Crystal; Space group; Case; Functional; Remark; Result; experiment
hexagonal Hf₃Zr₃PdSb₂; #189; -; PET-OMAD-S (machine-learned potential); -; formation energy -0.6 eV per atom; -
orthorhombic Ga₂SbPAs₂; #44; -; AK13; doubtful: the gap is so narrow that the bands may be inverted; directional harmonic mean hole mass ⟨1/mh*⟩⁻¹ 0.302 m₀; -
cubic PdIn₂; #225; -; AM05; -; formation energy -0.4 eV per atom; -
tetragonal lead(II) oxide; -; under uniaxial strain of +1% in the [110] direction; LDA; -; volume per atom 19 Å3/atom; unstrained PbO (P4/nmm): volume = 19.84 Å³/atom (diffraction)
rhombohedral zinc oxide; #160; (10-10) biaxial strain, ε = -2%; HSE06; -; "c-axis lattice parameter 30.97 Å; density ρ 5.724 g/cm^3; mean nearest-neighbour distance 1.972 Å; shortest Zn–neighbor distance in the first coordination shell 1.972 Å; longest Zn bond length in the first coordination shell 1.979 Å; ε⊥ (normal to the (10-10) plane) 2.163 %"; unstrained ZnO (zincite, P63mc): density = 5.675 g/cm³ (at STP)
tetragonal SrAg₂Te₂; #139; -; PBEsol; -; "polycrystalline longitudinal sound velocity 3.178 km s⁻¹; polycrystalline shear wave velocity 1.494 km s⁻¹; Debye temperature ΘD from the average sound velocity 168.0 K"; -
orthorhombic Mg₂Be₃Se₄Te; #44; -; HSE06; -; formation energy -1.0 eV per atom; -
triclinic MgAg₂GeSe₄; #1; -; HSE06; -; volume per atom 26 Å3/atom; -
NpCl3; P63/m; -; PBEsol; -; volume per atom 24 Å3/atom; volume = 25.36 Å³/atom (diffraction)
tetragonal FePtNi₂; #123; -; rSCAN; -; net spin moment 1.3 Bohr magnetons per atom; -
trigonal Ba₃Y₂MoO₉; #164; -; PBEsol; -; formation energy -3.0 eV per atom; -
orthorhombic Ru₂Ni₃Al₃Si₂; #38; -; r2SCAN+rVV10+SOC; -; volume per atom 12 Å3/atom; -
β-TaNO; #14; sheared by +2.25% between the [001] and [010] axes; r2SCAN; -; calculated band-gap energy 2.4 eV; unstrained TaNO (P21/c): band gap = 2.5 eV (approximate value)
CdHg3Zn3Te7; R3m; +2.4% biaxial strain in the (0001) plane; PBEsol; -; "ΔE vs. the undeformed cell 8.470 meV/atom; mean biaxial stress (tension positive) 1.792 GPa"; -
monoclinic BeCuGaSe₃; #9; (001) biaxial strain, ε = +0.5%; r2SCAN; -; "ΔE vs. the undeformed cell 0.472 meV/atom; mean biaxial stress (tension positive) 0.789 GPa"; -
tetragonal ZrIr₆Al; #123; under uniaxial strain of +2% in the [001] direction; r2SCAN; -; strain averaged over the two transverse directions -0.752 %; -
monoclinic Pb₄H₈N₂S₂; #15; -; rev-vdW-DF2; -; calculated band-gap energy 2.0 eV; -
C54 titanium digermanide; -; (010) biaxial strain, ε = -0.5%; r2SCAN+SOC; -; "D(E) averaged from about 0.2 eV below to about 0.2 eV above EF 0.330 states/eV per atom; ΔE vs. the undeformed cell 0.880 meV/atom; mean biaxial stress (tension positive) -1.869 GPa"; -
cubic tin diselenide; #205; -; SG4; doubtful: it includes the strain energy of another functional's geometry; energy per atom referenced to the P21/c structure 102.3 meV/atom; -
NiO; R-3m; +1.5% uniaxial strain along [1-100], other dimensions held; RS-DDH; -; net spin moment 0.0 Bohr magnetons per atom; -
monoclinic Hf₂ZrSnSe₈; #12; -; r2SCAN+rVV10; -; volume per atom 26 Å3/atom; -
cubic Rh₇Co; #225; -; PBEsol; not the ground state; "stiffness matrix element C44 205.9 GPa; largest local magnetic moment (spin contribution) 1.915 Bohr magnetons; VRH Poisson's ratio 0.255; polycrystalline longitudinal sound velocity 6.376 km s⁻¹; polycrystalline shear wave velocity 3.659 km s⁻¹; Debye temperature ΘD from the average sound velocity 511.6 K"; -
ZnIn2Se4; R3m; +3% biaxial strain in the (0001) plane; HSE06+D3; -; calculated band-gap energy 0.7 eV; unstrained ZnIn2Se4 (phase not stated): band gap = 1.82 eV (one of three discrepant reported values)
rhombohedral LaPdCuZn; #160; (0001) biaxial strain, ε = -1.5%; PET-OMat-S (machine-learned potential); -; "ΔE vs. the undeformed cell 3.887 meV/atom; mean biaxial stress (tension positive) -2.100 GPa"; -
tetragonal Ba₂ScFeO₆; #123; spiral order, spins rotating in 120° steps; rVV10; -; largest local magnetic moment (spin contribution) 2.397 Bohr magnetons; -
orthorhombic silicon monotelluride; #36; -; GLLB-SC; -; electron effective mass 0.24 m₀; -
tetragonal BaHgAsF; #129; 3 GPa; N12-SX; -; volume per atom 22 Å3/atom; -
Fe4Ni2InGa; P-4m2; on the lattice of Fe4Ni2AlGa; r2SCAN-L; -; net spin moment 1.2 Bohr magnetons per atom; -
tetragonal BaLaFeTaO₆; #82; under uniaxial strain of -0.8% in the [100] direction; HSE06; -; largest local magnetic moment (spin contribution) 3.661 Bohr magnetons; -
tetragonal Ag₃AuIn₈; #98; -; PBEsol; doubtful; D(E) averaged from about 0.4 eV below to about 0.4 eV above EF 0.355 states/eV per atom; -
ZnSb2O6; C2/m; at 20 GPa; M05; -; calculated band-gap energy 3.8 eV; ZnSb2O6 (tri-rutile, P42/mnm) at ambient pressure: band gap = 3.38 eV (single crystal, optical absorption)
trigonal CdAl₂GeO₆; #164; -; r2SCAN+D3(BJ); -; "R at 589 nm 8.304 %; refractive index at 589 nm 1.809; extinction coefficient k at 589 nm 0.030; refractive index at 193 nm 2.023; extinction coefficient k at 193 nm 0.390"; -